PbGd<sub>2</sub>Se<sub>4</sub> (P2/m, #10) | r²SCAN | volume 30.5 Å³/atom
GaAl<sub>7</sub>N<sub>8</sub> (Cm, #8) | r²SCAN | volume 10.5 Å³/atom
Y2CoSi2 (C2/m) | r²SCAN | volume 18.9 Å³/atom
CuZn2InSe4 (I-42m) | r²SCAN | volume 23.6 Å³/atom
Ba2CdAs2 (Cmc21) | r²SCAN | volume 32.9 Å³/atom; vs measured: volume 32.18 Å³/atom (150 K, diffraction)
GdRh<sub>2</sub> (Fd-3m, #227) | r²SCAN | volume 17.7 Å³/atom
Ti<sub>2</sub>BN (Cmcm, #63) | r²SCAN | volume 10.1 Å³/atom
Mo<sub>3</sub>MnB<sub>4</sub> (Pm, #6) | r²SCAN | volume 10.0 Å³/atom
HfZr<sub>9</sub>In<sub>2</sub> (Pmmm, #47) | r²SCAN | volume 22.7 Å³/atom
Pd<sub>5</sub>Al<sub>6</sub> (Immm, #71) | r²SCAN | volume 14.9 Å³/atom
NaTaSiO<sub>5</sub> (C2/c, #15) | r2SCAN+rVV10 | volume 12.0 Å³/atom
Sn<sub>2</sub>SiSe<sub>6</sub> (C2/c, #15) | r2SCAN+rVV10 | volume 29.4 Å³/atom
NaCuTe (P4/nmm, #129) | HSE06+D3 | volume 20.9 Å³/atom; vs measured: volume 22.73 Å³/atom (diffraction)
ZnBeSe2 (I-42d) | HSE | volume 19.9 Å³/atom
L12 FePd<sub>3</sub> (Pm-3m, #221) | r²SCAN | volume 14.4 Å³/atom
CaCo<sub>2</sub>O<sub>4</sub> (I4<sub>1</sub>/a, #88) | r2SCAN+U+rVV10 | volume 10.9 Å³/atom
LaSe<sub>2</sub> (P2<sub>1</sub>/c, #14) | r²SCAN | volume 26.4 Å³/atom
SnS<sub>2</sub>O<sub>6</sub>F<sub>2</sub> (P2<sub>1</sub>/c, #14) | PBE0 | volume 16.5 Å³/atom; vs measured: volume 14.92 Å³/atom (diffraction)
Ag<sub>6</sub>SiO<sub>4</sub>(SO<sub>4</sub>) (I4<sub>1</sub>/amd, #141) | r²SCAN | volume 13.6 Å³/atom; vs measured: volume 13.75 Å³/atom (diffraction)
SrCa<sub>2</sub>Y<sub>6</sub>O<sub>12</sub> (P-6, #174) | r²SCAN | volume 14.2 Å³/atom
Ta2Nb2C3 (C2/m) | r²SCAN | volume 12.5 Å³/atom
WSeS (P-3m1, #164) | r2SCAN+D4 | volume 19.5 Å³/atom
CaThNb<sub>2</sub>O<sub>8</sub> (C2, #5) | HSE | volume 13.0 Å³/atom
zinc-blende MgSe (F-43m) | r2SCANh | volume 26.3 Å³/atom
A-site-ordered perovskite SmCu₃Fe₄O₁₂ | r²SCAN | volume 9.7 Å³/atom; vs measured: volume 10.03 Å³/atom (100 K, diffraction)
orthorhombic perovskite LaInO<sub>3</sub> | r²SCAN | volume 14.1 Å³/atom; vs measured: volume 13.97 Å³/atom (295 K, diffraction)
CaNiSi<sub>2</sub>O<sub>6</sub> clinopyroxene | r²SCAN | volume 10.9 Å³/atom; vs measured: volume 10.88 Å³/atom (diffraction)
PrZrN<sub>2</sub> (R-3m, #166) | r²SCAN | volume 14.4 Å³/atom
Ni3PdSi4 (P21/m) | r²SCAN | volume 12.7 Å³/atom
LiMgAlF6 (P321) | r2SCAN+rVV10 | volume 9.8 Å³/atom
Ca<sub>2</sub>CuSi (R3m, #160) | r²SCAN | volume 27.3 Å³/atom
Y<sub>5</sub>GeTe<sub>5</sub> (C2/m, #12) | r2SCAN+rVV10 | volume 30.8 Å³/atom